Calculated properties

compound  symmetry  system  method  remark  result  measured
tetragonal Au4 Ca1 Sc1 (110)  P4/mmm, tetragonal  film 10.1 angstroms in thickness  DFT-HSE06  -  calculated band gap 0.00 eV  -
CaZn2P2  P-3m1  -  HSE06@PBE  -  calculated band gap 1.61 eV  -
Na3AsS4  Pmn21  -  DFT-r2SCAN  doubtful  mean electron mass 1.95 m_e  -
MoSi2 (molybdenum disilicide)  -  (101)-oriented film, approximately 12 Å thick  TM  -  work function 5.02 eV  -
half-Heusler ZrPdGe  -  Nb-on-Zr substitution (Nb_Zr), substitution level 1/8  DFT-HSE06  doubtful: it includes the strain energy of another functional's geometry  substitution energy 2.14 eV  -
tetragonal Cu2 La1 Sb1 Sn1  P4/nmm, tetragonal  -  DFT (LDA)  -  density of states within about 0.2 eV of the Fermi level 0.153 states/eV per atom  -
hexagonal Co3 Mn1  P-6m2, hexagonal  -  DFT-r2SCAN  -  net moment 2.20 μB/atom  Co0.75Mn0.25 (alloy, Fm-3m): saturation moment per atom = 0.5 μB (magnetisation)
orthorhombic Ga1 In1 N1 Sb1  Pmn2_1, orthorhombic  Si-on-N substitution (Si_N), substitution level 1/8  DFT (LDA)  doubtful: it includes the strain energy of another functional's geometry  substitution energy 0.47 eV  -
trigonal F6 Ga1 Ni1 Tl1 (11-20)  P312, trigonal  film 10.4 angstroms in thickness  HISS  -  ionization energy 8.93 eV  -
orthorhombic Cd4 S1 Te3  Amm2, orthorhombic  As-on-Te substitution (As_Te) (site 2 of 2), substitution level 1/12  DFT-r2SCAN  -  lattice constant a 4.471 Å; lattice constant b 9.026 Å; lattice constant c 12.72 Å; mean distance from the doped site to its 4 nearest neighbours 2.587 Å; change in volume per atom -1.543 %  -
MgCd2Se3  C2/m  (110) surface, 11.2 Å film  DFT-PBEsol  -  ionization energy 4.96 eV  -
monoclinic Cu5 Ir1 Ni1  Cm, monoclinic  -  DFT-r2SCAN  -  mean distance from Cu to its 12 nearest neighbours 2.556 Å  -
tetragonal Pd2 Zn1 Zr3  P4mm, tetragonal  neutral vacancy on the Pd sublattice (V_Pd) (13-fold site), 24-atom simulation cell, with respect to the elemental phases  DFT-r2SCAN  -  defect formation energy 2.05 eV  -
orthorhombic Nb1 Pd1 Si1  Pnma, orthorhombic  Pb-on-Nb substitution (Pb_Nb), Pb doping level: 12.5%  DFT-HSE06  -  density of states within about 0.4 eV of the Fermi level 0.445 states/eV per atom  -
trigonal Co1 S1 Te1  P3m1, trigonal  -  rMS-RPBEl  -  calculated band gap 0.00 eV  -
monoclinic Li1 O2 Rb1 Zn1 (110)  C2/m, monoclinic  film 12.7 angstroms in thickness  DFT-r2SCAN  -  calculated band gap 2.12 eV  -
trigonal Al2 N2 Nb1 Ti3  P3m1, trigonal  Mn-on-Ti substitution (Mn_Ti) (site 1 of 3), substitution level 1/12  DFT-r2SCAN  -  density of states within about 0.4 eV of the Fermi level 0.415 states/eV per atom; spin polarisation near the Fermi level 1.66 %; largest spin moment on one atom 3.458 μB  -
orthorhombic Dy1 In2 Ni1  Cmcm, orthorhombic  -  DFT-PBEsol  -  density of states within about 0.2 eV of the Fermi level 2.222 states/eV per atom; spin polarisation near the Fermi level -76.24 %; largest spin moment on one atom 4.663 μB  -
tetragonal Ir4 Ru1 Y5 (110)  P4/mmm, tetragonal  film 9.6 angstroms in thickness  DFT-r2SCAN  doubtful  density of states within about 0.2 eV of the Fermi level 0.536 states/eV per atom  -
rhombohedral Al5 Mn2  R-3m, rhombohedral  neutral vacancy on the Al sublattice (V_Al) (14-fold site), periodic cell with 28 atoms  DFT-PBEsol  -  mean outward shift of the defect site's first shell of neighbours -0.039 Å; largest shift of a host atom 0.263 Å  -
monoclinic I3 Sb1 Zn3  Pm, monoclinic  neutral Zn-on-Sb antisite defect (Zn_Sb), periodic cell with 28 atoms  DFT-PBEsol  doubtful  net spin moment of the cell 0.302 μB; largest spin moment on one atom 0.026 μB  -
orthorhombic Au2 Zn3 (100)  Fdd2, orthorhombic  film 9.2 angstroms in thickness  DFT-PBEsol  -  work function 4.77 eV  -
orthorhombic Co3 Ni1  Pmmn, orthorhombic  -  MACE-MPA-0 (machine-learned potential)  -  lowest optical phonon at the zone centre (negative if imaginary) 134.6 cm⁻¹  -
monoclinic Ga1 Mg4 Sn3 Sr4  Pm, monoclinic  -  PET-OMat-S (machine-learned potential)  -  energy of formation -0.50 eV/atom  -
zircon-type gadolinium vanadate  -  Lu-on-Gd substitution (Lu_Gd), substitution level 1/6  PBEsol+SOC  doubtful  net spin moment of the cell 34.77 μB; largest spin moment on one atom 6.742 μB; largest orbital moment on one atom, in size 0.013 μB  -
orthorhombic Au1 Sn3 Sr2 Zn4  C222, orthorhombic  Cd-on-Zn substitution (Cd_Zn) (site 2 of 3), substitution level 1/12  AM05  doubtful: it includes the strain energy of another functional's geometry  substitution energy 0.05 eV  -
rhombohedral Ag2 Ba1 Ga4 Pd1  R-3m, rhombohedral  Cu-on-Pd substitution (Cu_Pd), substitution level 1/4  MACE-MPA-0 (machine-learned potential)  -  substitution energy 1.15 eV  -
B2 CoFe  Pm-3m  Ru substituting for Co, 1 in 16  DFT-PBEsol  doubtful  net spin moment of the cell 71.47 μB  -
rhombohedral Sn4 Ti7  R-3m, rhombohedral  -  r2SCAN-L  doubtful: it includes the strain energy of another functional's geometry  energy of formation -0.29 eV/atom  -
tetragonal Al2 Cu2 Hf1 Pd2 Zr1  P-4m2, tetragonal  neutral Al-on-Cu antisite defect (Al_Cu), 32-atom simulation cell, with respect to the elemental phases  DFT-HSE06  doubtful: it includes the strain energy of another functional's geometry  defect formation energy -0.08 eV  -
orthorhombic Cd1 Hg1 S2 (010)  Pmc2_1, orthorhombic  film 14.3 angstroms in thickness  vdW-DF3-opt2  -  ionization energy 5.95 eV  -
tetragonal Al2 Mg1 Pt5 (100)  I4/mmm, tetragonal  film 4.0 angstroms in thickness  MACE-MPA-0 (machine-learned potential)  -  surface energy 1.51 J/m2  -